monoclinic PdPt3GeSi3 (Pm), -1% (100) biaxial strain
functional: PET-OMAD-S (machine-learned potential)
volume: 15.0 Å³/atom

Fe2PtPd (P4/mmm), spins alternating (100) planes
functional: PBE
volume: 13.9 Å³/atom

Zr2SiN4 (Pm)
functional: SevenNet-l3i5+D3(BJ) (machine-learned potential)
remark: doubtful: it relaxed to a cell whose proportions differ from the given one's by over 8%
volume: 14.3 Å³/atom

CuInO2 (P3m1)
functional: MACE-MPA-0 (machine-learned potential)
volume: 14.5 Å³/atom
measured: CuInO2 (R-3m): volume 13.60 Å³/atom (diffraction)

monoclinic Ti2GeSi3 (C2)
functional: SevenNet-0 (machine-learned potential)
volume: 14.7 Å³/atom

orthorhombic CsGeI2Br (Pmmm), -0.8% (001) biaxial strain
functional: SevenNet-0 (machine-learned potential)
volume: 40.1 Å³/atom

zinc-blende GaN
functional: r²SCAN+D4
volume: 11.3 Å³/atom
measured: GaN (P63mc): volume 11.52 Å³/atom (diffraction)

SbAgSn2In2 (P-6m2)
functional: PET-OMat-S (machine-learned potential)
volume: 26.3 Å³/atom